Compound & Space group & Case & measured & Functional & Remark & Result \\
\hline
Mn$_{3}$Fe$_{4}$ & I4/mmm & - & - & PBEsol & - & density of states within about 0.2 eV of the Fermi level 1.271 states/eV per atom; spin polarisation near the Fermi level 50.08 %; largest spin moment on one atom 2.202 μB \\
B$_{2}$Sb$_{3}$N$_{4}$P & I$\bar{4}$m2 & - & - & r²SCAN & - & density of states within about 0.2 eV of the Fermi level 0.291 states/eV per atom \\
IrPd$_{3}$ & Pm$\bar{3}$m & - & - & HSE12s & - & calculated band gap 0.00 eV \\
BaScB2O6 & R-3 & +1% uniaxial strain along [1-100] & - & SevenNet-0 (machine-learned potential) & - & energy relative to the unstrained cell 0.381 meV/atom; uniaxial stress, positive in tension 0.917 GPa \\
BaMgF$_{4}$ (barium magnesium tetrafluoride) & Cmcm & +2% [010] uniaxial strain & - & HSE06 & - & longest distance from Ba to its first shell of neighbours 3.012 Å; mean transverse strain -0.250 % \\
Cu$_{3}$AgPb$_{2}$S$_{4}$Se$_{2}$ & P1 & - & - & r²SCAN & - & formation energy -0.28 eV/atom \\
Mn3B & Pnma & - & - & PBEsol & - & formation energy -0.34 eV/atom \\
Ba$_{2}$CaRuSe$_{6}$ & I4/m & ε$_{biax}$ = -1.2% in the (001) plane & - & PBEsol & - & density of states within about 0.2 eV of the Fermi level 0.688 states/eV per atom; largest spin moment on one atom 0.000 μB; energy relative to the unstrained cell 3.269 meV/atom; mean in-plane stress, positive in tension -1.774 GPa \\
Sr2NiH4 & I4/mmm & - & - & SCAN+rVV10 & - & electron effective mass 0.31 m_e \\
Co$_{2}$Pd$_{2}$Cu & I4mm & - & - & optPBE-vdW & - & density of states within about 0.2 eV of the Fermi level 0.832 states/eV per atom; spin polarisation near the Fermi level -53.69 %; largest spin moment on one atom 1.761 μB \\
FeRh$_{2}$Ga$_{3}$ & P4/mmm & in the unit cell of FeRh$_{2}$Al$_{3}$ & - & PET-OMat-S (machine-learned potential) & - & elastic constant C44 92.20 GPa; Poisson's ratio (Hill average) 0.311; longitudinal speed of sound in a polycrystal 5.713 km/s; transverse speed of sound in a polycrystal 2.990 km/s; elastic Debye temperature 424.5 K \\
GaAl$_{2}$P$_{3}$ & Cc & - & - & EV93 & - & calculated band gap 2.13 eV \\
U$_{3}$O$_{8}$ (uranous-uranic oxide) & Cmmm & relaxed from C222 & - & optB86b-vdW+U & doubtful: it includes the strain energy of another functional's geometry & energy relative to the Cmmm structure 0.05 meV/atom \\
Y$_{2}$Co$_{6}$Al$_{3}$B & P$\bar{6}$m2 & in the unit cell of Y$_{2}$Ir$_{6}$Al$_{3}$B & - & PBEsol & - & magnetic moment 0.18 μB/atom \\
MoNi$_{3}$ & Pmmm & - & - & LDA (VWN) & doubtful: it includes the strain energy of another functional's geometry & energy relative to the Pmmn structure 100.8 meV/atom \\
CClN & P4/nmm & - & - & optB88-vdW & doubtful & hole mass (harmonic mean over directions) 5.522 m_e \\
CuMoFe$_{2}$Pt$_{4}$ & P4/mmm & ε$_{biax}$ = -0.75% in the (001) plane & - & r²SCAN & - & magnetic moment 0.91 μB/atom \\
Co3Pt2Fe3 & R-3m & - & - & v2-sregTM & - & density of states within about 0.2 eV of the Fermi level 0.845 states/eV per atom; spin polarisation near the Fermi level -65.71 %; largest spin moment on one atom 2.929 μB \\
Sr$_{5}$Bi$_{2}$OTe & P4/mmm & under 4.5 GPa & - & r²SCAN & - & electron effective mass 0.22 m_e \\
PtMoO4 & P2/c & - & - & PET-OMat-S (machine-learned potential) & without LO-TO splitting & highest zone-center phonon 620 cm-1 \\
Cr$_{3}$Ir & Immm & - & Cr3Ir (Pm-3n): volume 12.85 Å³/atom (diffraction) & r²SCAN & - & volume 12.1 Å³/atom \\
Ni$_{4}$CuSn$_{2}$Sb & I4/mmm & - & - & r²SCAN & - & density of states within about 0.2 eV of the Fermi level 0.614 states/eV per atom \\
vacancy-ordered double perovskite rubidium hexachlorostannate(IV) & - & in the unit cell of Cs$_{2}$SnCl$_{6}$ & - & PET-OMat-S (machine-learned potential) & - & bulk modulus 4 GPa \\
CuZnAlSe3 & Cm & - & - & HSE06 & - & volume 22.4 Å³/atom \\
NaCuSe & Cmme & - & - & PBEsol & - & density 3.766 g/cm³; mean distance to the nearest neighbour 2.475 Å; lattice constant a 6.840 Å; lattice constant b 8.529 Å; lattice constant c 5.004 Å; mean distance from the Cu site to its 2 nearest neighbours 2.250 Å \\
Ba2LiIn7 & P-4m2 & - & - & PET-OMAD-S (machine-learned potential) & - & formation energy -0.40 eV/atom \\
chalcopyrite CuTlTe$_{2}$ & - & - & - & SevenNet-0 (machine-learned potential) & without LO-TO splitting & highest zone-center phonon 176 cm-1 \\
KHF$_{2}$ (potassium acid fluoride) & R$\bar{3}$m & - & KHF2 (I4/mcm): formation enthalpy -927.7 kJ/mol (298.15 K) & RPA@r2SCAN & doubtful: it includes the strain energy of another functional's geometry & formation energy -2.37 eV/atom \\
ilmenite CdSnO3 & R-3 & +1.2% uniaxial strain along [1-100] & - & r²SCAN & - & volume 13.0 Å³/atom \\
ordered Al$_{2}$Te$_{0.75}$Se$_{0.25}$ & Amm2 & - & - & PBEsol & - & density of states within about 0.4 eV of the Fermi level 0.334 states/eV per atom \\
chalcopyrite CuBSe2 & I-42d & - & - & PBEsol & - & hole mass (harmonic mean over directions) 0.338 m_e; median energy of the optical transitions 4.460 eV \\
Mg$_{4}$PbP$_{2}$As$_{2}$ & P4/mmm & - & - & PET-OMat-S (machine-learned potential) & - & bulk modulus 38 GPa \\